- Mg2Nb2O7 (C2/m): HSE06 hybrid DFT calculated bandgap 5.1 eV
- ilmenite NaBiO3 (R-3): HSE06 hybrid DFT calculated bandgap 2.8 eV; vs experimental value: band gap = 2.6 eV
- TlCl3 (C2/m): HSE06 hybrid DFT calculated bandgap 3.3 eV
- CdGeN2 (Pna21): DD-r2SCANH with spin-orbit coupling calculated bandgap 2.6 eV